Simulation summary

compound  symmetry  functional  result  experiment
hexagonal antiperovskite Ba3BiN  -  r²SCAN+rVV10  highest phonon frequency 447 cm-1; mean phonon frequency 120 cm-1; Debye temperature of the mean phonon frequency 230 K; widest phonon gap 43 cm-1; zero point energy 22.3 meV/atom; isochoric specific heat at 298 K 0.188 J/(g K)  -
chalcopyrite BeSnAs2  I-42d  r2SCAN meta-GGA  highest phonon frequency 526 cm-1; highest longitudinal phonon frequency at gamma 526 cm-1; mean phonon frequency 237 cm-1; Debye temperature of the mean phonon frequency 455 K; widest phonon gap 204 cm-1; zero point energy 44.1 meV/atom  -
BiSiTe3  P-31m  r²SCAN+rVV10  highest phonon frequency 496 cm-1; mean phonon frequency 136 cm-1; Debye temperature of the mean phonon frequency 261 K; widest phonon gap 139 cm-1; zero point energy 25.3 meV/atom; isochoric specific heat at 298 K 0.190 J/(g K)  -
PrIn2Cl5  Pnma  r²SCAN+rVV10  highest phonon frequency 252 cm-1; highest longitudinal phonon frequency at gamma 252 cm-1; mean phonon frequency 116 cm-1; Debye temperature of the mean phonon frequency 222 K; widest phonon gap 0 cm-1; zero point energy 21.5 meV/atom  -
ZrCoGa  P-62m  r2SCAN meta-GGA  highest phonon frequency 257 cm-1; mean phonon frequency 174 cm-1; Debye temperature of the mean phonon frequency 333 K; widest phonon gap 0 cm-1; zero point energy 32.3 meV/atom; isochoric specific heat at 298 K 0.320 J/(g K)  -
MgV4S8  F-43m  r2SCAN meta-GGA  highest phonon frequency 431 cm-1; mean phonon frequency 252 cm-1; Debye temperature of the mean phonon frequency 483 K; widest phonon gap 26 cm-1; zero point energy 46.8 meV/atom; isochoric specific heat at 298 K 0.585 J/(g K)  -
Th2Pd2In  P4/mbm  r2SCAN meta-GGA  highest phonon frequency 157 cm-1; mean phonon frequency 91 cm-1; Debye temperature of the mean phonon frequency 175 K; widest phonon gap 14 cm-1; zero point energy 17.0 meV/atom; isochoric specific heat at 298 K 0.155 J/(g K)  -
Cs2Pd3Te4  Fmmm  r²SCAN+rVV10  highest phonon frequency 213 cm-1; mean phonon frequency 104 cm-1; Debye temperature of the mean phonon frequency 199 K; widest phonon gap 25 cm-1; zero point energy 19.3 meV/atom; isochoric specific heat at 298 K 0.199 J/(g K)  -
TiSb3S8  R-3m  r²SCAN+rVV10  highest phonon frequency 352 cm-1; mean phonon frequency 195 cm-1; Debye temperature of the mean phonon frequency 374 K; widest phonon gap 0 cm-1; zero point energy 36.2 meV/atom; isochoric specific heat at 298 K 0.411 J/(g K)  -
orthorhombic cobalt ditelluride  Pnnm  r2SCAN meta-GGA  highest phonon frequency 220 cm-1; mean phonon frequency 140 cm-1; Debye temperature of the mean phonon frequency 269 K; widest phonon gap 12 cm-1; zero point energy 26.0 meV/atom; isochoric specific heat at 298 K 0.228 J/(g K)  Debye temperature = 273 K (from heat capacity below 7 K, on a single crystal)
InGeSe  R-3m  r²SCAN+rVV10  highest phonon frequency 279 cm-1; mean phonon frequency 150 cm-1; Debye temperature of the mean phonon frequency 288 K; widest phonon gap 14 cm-1; zero point energy 27.9 meV/atom; isochoric specific heat at 298 K 0.266 J/(g K)  -
CaNi(AsO4)(OH)  P2_12_12_1  r²SCAN+U  highest phonon frequency 3534 cm-1; highest longitudinal phonon frequency at gamma 3534 cm-1; mean phonon frequency 530 cm-1; Debye temperature of the mean phonon frequency 1017 K; widest phonon gap 2504 cm-1; zero point energy 98.6 meV/atom  -